Computed values

Within DFT-r2SCAN, Ca3AlN3 [P21/c] is found to have a high-frequency dielectric constant of 5.27, a wavenumber of the lowest optical phonon at the Γ point of 85 cm⁻¹, a highest Γ-point phonon frequency including LO–TO splitting of 742 cm⁻¹, a wavenumber of the lowest infrared-active vibration of 93 cm⁻¹ and a birefringence Δn at zero frequency of 0.84. Within DFT-r2SCAN, HoGeSi [Cmcm, No. 63] is found to have a cell volume per atom of 20 Å3/atom. Within DFT-r2SCAN, AgCuCdSiTe₄ [I4̄, No. 82] is found to have a largest eigenvalue of κ_lat (r2SCAN, phonon BTE, T = 300 K) of 2.21 W m⁻¹ K⁻¹. Within DFT-r2SCAN, AlSiCN [Pmn21] is found to have a reflectance at a wavelength of 58.4 nm from time-dependent density functional theory of 33.3 %, a reflectance at a wavelength of 30.4 nm from time-dependent density functional theory of 0.72 %, an attenuation length at a wavelength of 58.4 nm from time-dependent DFT of 10.2 nm and an attenuation length at a wavelength of 30.4 nm from time-dependent DFT of 42.5 nm. BaPd₅P₃ (112) [Cmcm, No. 63] was studied in DFT-r2SCAN, where its electron work function equals 4.0 eV. Ba3InSe4Cl [I4/mcm] was studied in DFT-HSE06, where its cell volume per atom equals 31 Å3/atom. In experiments on it, the volume is 30.39 Å³/atom (153 K, diffraction). SrGaP [Cmcm, No. 63] (temperature: 300, grain: 20) was studied in DFT-HSE06 (remark: without scattering by electrons; metallic, and in good metals electrons carry most of the heat; the lattice part leaves out scattering by electrons, so may be too high), where its lattice thermal conductivity (LTC) along the highest-LTC direction, HSE06-BTE, 300 K equals 6.70 W m⁻¹ K⁻¹, its average isotopically pure lattice thermal conductivity at 300 K (BTE, HSE06) equals 5.88 W m⁻¹ K⁻¹, its HSE06 lattice thermal conductivity in the a direction at 300 K from the phonon BTE equals 6.63 W m⁻¹ K⁻¹, its κL along b at 300 K (BTE, HSE06) equals 4.21 W m⁻¹ K⁻¹ and its lattice thermal conductivity along the c axis at 300 K (BTE, HSE06) equals 6.70 W m⁻¹ K⁻¹. Ca₇SiN₆ [Pbcn, No. 60] was studied in DFT-HSE06, where its calculated E_gap equals 2.9 eV. PrTiN2 [Pmmn] was studied in DFT-r2SCAN, where its relative spread of the superconducting gap over the Fermi surface (r2SCAN, with any SOC correction) equals 54 %, its London magnetic penetration depth of the defect-free crystal (r2SCAN plus any SOC correction) equals 71 nm, its clean-limit coherence length (r2SCAN, with any SOC correction) equals 26 nm, its λ × mean-squared phonon energy from r2SCAN (SOC correction included, if any) equals 1152 meV² and its logarithmically averaged phonon energy ħω_log equals 23.3 meV. Within HSE06 with spin-orbit coupling where it matters, averaged at 300 K, over all directions, Ag2GaBO4 [I-4] is found to have a HSE06 mean hole effective mass mh* of 3.80 m_0. Within DFT-r2SCAN, SrCaLaBiO₆ (101̄) [Pc, No. 7] is found to have a surface energy of 1.1 J m⁻². Within r2SCAN with independent particles and HSE06's gap, Na5AsSe4Br2 [Amm2] is found to have a variation of the optical absorption onset with polarisation of 0.34 eV, an ε∞ (IPA) of 3.94, a photovoltaic efficiency limit for an absorber thickness of 500 nm of 8.4 % and a linear absorption coefficient at a wavelength of 589 nm of 0.00 per μm. Ni₅Ge [Cmmm, No. 65] was studied in r2SCAN, from the Fermi surface, where its direction-averaged plasma frequency equals 4.39 eV. B1 hafnium(IV) carbide was studied in DFT-r2SCAN, where its vF (rms) equals 7.65 10⁵ m/s, its a-axis plasma frequency equals 3.74 eV, its plasma frequency ωp along b equals 3.74 eV and its plasma energy along the c direction equals 3.74 eV. potassium strontium sulfate (K₂Sr(SO₄)₂) [C2, No. 5] was studied in DFT-r2SCAN, where its high-frequency dielectric constant equals 2.48 and its highest Γ-point phonon frequency including LO–TO splitting equals 1209 cm⁻¹. Within DFT-r2SCAN, indium monoarsenide (InAs) is found to have a density of 5.53 g/cm3, an energy relative to the most stable decomposition products of -309 meV atom⁻¹ and an energy of cohesion of 3.02 eV atom⁻¹. Experimentally, InAs (F-43m) has a density of 5.668 g/cm³ (sphalerite, 300 K, X-ray density) and a cohesive energy of 2.85 eV per atom (zinc blende).